Computed values

## PbSi3C2Ge2 [Pm], at 20 GPa
DFT (r2SCAN) results
lattice constant a: 4.766 angstrom
cell length b: 3.002 angstrom
theoretical density: 6.807 g cm⁻³
average distance from each atom to its closest neighbor: 2.019 angstrom
mean radius of the first coordination shell around the lead site: 2.312 angstrom

## Ba2TiSnO6 [Fm-3m]
PBE0 results
theoretical band-gap energy: 5.3 eV

## MgCdSn2O6 [R3], -2% biaxial strain in the (0001) plane
HSE06@PBE results
theoretical band-gap energy: 3.5 eV

## MnPtSb [F-43m]
optB86b-vdW results
mean atomic volume: 20 Å³ per atom
experiment: volume 19.81 Å³/atom (diffraction)

## ordered In0.5Al0.5Sb [P-4m2]
MACE-MPA-0 (machine-learned potential) results
lowest ω_opt(Γ) (< 0 if imaginary): 53.88 1/cm

## AgF4Li [P21/c], at 5 GPa
DFT (PBEsol) results
remark: doubtful
directional harmonic mean hole mass ⟨1/m_h*⟩⁻¹: 4.527 m0

## Cs4PtPd [R-3m]
DFT (r2SCAN) results
mean atomic volume: 47 Å³ per atom

## ordered CaZr0.5Ti0.5O3 [P4/mmm]
SevenNet-l3i5 (machine-learned potential) results
remark: without LO-TO splitting
highest phonon wavenumber at q = 0 (without LO–TO splitting): 832 1/cm